Calculated properties

Crystal; Symmetry; System; Theory; Result; observed
TaInO₄; Cmcm, no. 63; -1.6% biaxial strain in the (001) plane; HSE06 hybrid DFT; "unit cell dimension a 5.891 Å; lattice parameter b 8.789 Å; unit cell dimension c 6.799 Å; mass density 6.788 g/cm^3; mean nearest-neighbour (NN) spacing 1.878 Å; shortest Ta–neighbor distance in the first coordination shell 1.804 Å"; -
Ta2Ni2GeSi; Pmc21; -; r2SCAN meta-GGA; "unit cell dimension a 3.704 Å; lattice parameter b 7.086 Å; unit cell dimension c 6.224 Å; mass density 11.79 g/cm^3; mean nearest-neighbour (NN) spacing 2.413 Å"; -
CNH₆F; R3m, no. 160; -; HSE06+D3; "unit cell dimension a 4.368 Å; unit cell dimension c 13.34 Å; mass density 1.154 g/cm^3; mean nearest-neighbour (NN) spacing 1.126 Å"; -
tetragonal perovskite RuSrO₃; I4/mcm, no. 140; -; r2SCAN meta-GGA; "unit cell dimension a 5.523 Å; unit cell dimension c 7.992 Å; mass density 6.449 g/cm^3; mean nearest-neighbour (NN) spacing 2.102 Å; shortest Sr–neighbor distance in the first coordination shell 2.564 Å; longest Sr–X distance (X = first-shell neighbor) 3.045 Å"; RuSrO3 (orthorhombic, Pnma): density 6.484 g/cm³
SrHfO3; Cmcm; -; r2SCAN meta-GGA; "unit cell dimension a 8.115 Å; lattice parameter b 8.215 Å; unit cell dimension c 8.156 Å; mass density 7.674 g/cm^3; mean nearest-neighbour (NN) spacing 2.180 Å"; SrHfO3 (orthorhombic perovskite, Pnma): density 7.6 g/cm³
FeSi-type RuSi; -; +0.75% biaxial strain in the (111) plane; HSE06 hybrid DFT; "unit cell dimension a 4.700 Å; mass density 8.264 g/cm^3; mean nearest-neighbour (NN) spacing 2.367 Å; shortest Si–neighbor distance in the first coordination shell 2.355 Å; longest Si–X distance (X = first-shell neighbor) 2.937 Å"; "unstrained RuSi (FeSi type, P213): density 8.25 g/cm³; unstrained RuSi (cubic, T^4, P213): a = 4.7 Å"
ScMgNO; Pbcm, no. 57; at 1.5 GPa; HSE06 hybrid DFT; "unit cell dimension a 7.282 Å; lattice parameter b 6.112 Å; unit cell dimension c 4.380 Å; mass density 3.382 g/cm^3; mean nearest-neighbour (NN) spacing 2.045 Å; shortest N–neighbor distance in the first coordination shell 2.082 Å"; -
C₁₀H₈Br₂Cl₂N₂Pd; P1̄, no. 2; at 0.5 GPa; r2SCAN+D3(BJ); "unit cell dimension a 5.223 Å; lattice parameter b 7.020 Å; unit cell dimension c 9.356 Å; mass density 2.483 g/cm^3; mean nearest-neighbour (NN) spacing 1.325 Å; shortest H–neighbor distance in the first coordination shell 1.080 Å"; C10H8Br2Cl2N2Pd (P-1): a = 5.465, b = 6.96, c = 9.592 Å (150 K, X-ray diffraction, on the paper's own axes)
Zr3O; R-3c; +2% biaxial strain in the (11-20) plane; r2SCAN meta-GGA; "unit cell dimension a 5.714 Å; unit cell dimension c 15.89 Å; mass density 6.558 g/cm^3; mean nearest-neighbour (NN) spacing 2.274 Å; shortest Zr–neighbor distance in the first coordination shell 2.257 Å; longest Zr–X distance (X = first-shell neighbor) 2.324 Å"; unstrained Zr3O (R-3c): a = 5.63, c = 15.592 Å (diffraction)
HP-clinoenstatite MgSiO₃; -; +1% biaxial strain in the (100) plane; r2SCAN meta-GGA; "unit cell dimension a 9.369 Å; lattice parameter b 8.887 Å; unit cell dimension c 5.037 Å; mass density 3.264 g/cm^3; mean nearest-neighbour (NN) spacing 1.701 Å; shortest Mg–neighbor distance in the first coordination shell 1.999 Å"; unstrained MgSiO3 (phase not stated): density 3.192 g/cm³ (298 K, monoclinic crystals)
WScMg₂O₆; R3, no. 146; R3 order with 75% unlike pairs; r2SCAN meta-GGA; "unit cell dimension a 5.201 Å; unit cell dimension c 13.94 Å; mass density 5.697 g/cm^3; mean nearest-neighbour (NN) spacing 1.997 Å"; -
CaZn2O3; P3m1; at 3 GPa; DFT (PBEsol); "unit cell dimension a 3.332 Å; unit cell dimension c 8.217 Å; mass density 4.600 g/cm^3; mean nearest-neighbour (NN) spacing 1.986 Å; shortest Zn–neighbor distance in the first coordination shell 1.936 Å; longest Zn–X distance (X = first-shell neighbor) 2.018 Å"; -